Calculated properties

compound; symmetry; case; theory; remark; result; experiment
ordered SnS0.75Se1.25; Cm, monoclinic; -; MACE-MPA-0+D3(BJ) (machine-learned potential); -; "shear modulus (Hill average) 19.03 GPa; Young's modulus (Hill average) 47.34 GPa; Poisson's ratio (Hill average) 0.244"; -
Hg2AsI; R3m; Se substituting for As, 25% Se; r²SCAN; -; density of states within about 0.4 eV of the Fermi level 0.191 states/eV per atom; -
galena (PbS); Fm-3m, cubic; -; TPSS; -; volume 26.7 Å³/atom; volume 26.06 Å³/atom (250 K, diffraction)
CoNiAl2(100) slab; P2_1, monoclinic; 13.7 Å thin film; MACE-MPA-0 (machine-learned potential); -; surface energy 1.92 J/m2; -
Li2HfF6(10-10) slab; P-31m, trigonal; 17.2 Å thin film; r²SCAN; doubtful: it includes the strain energy of another functional's geometry; surface energy 0.37 J/m2; -
KAgGeF6; F-43m, cubic; point defect In_Ge, 1 in every 4 substituted; PBE+D3(BJ); -; "net spin moment of the cell 1 μB; largest spin moment on one atom 0.243 μB"; -
scheelite HfGeO4; -; point defect Sc_Hf, 1 in every 4 substituted; PBE; -; substitution energy 2.61 eV; -
cubic BAs(110) slab; F-43m, cubic; 15.3 Å thin film; PBEsol; -; electron affinity 4.89 eV; -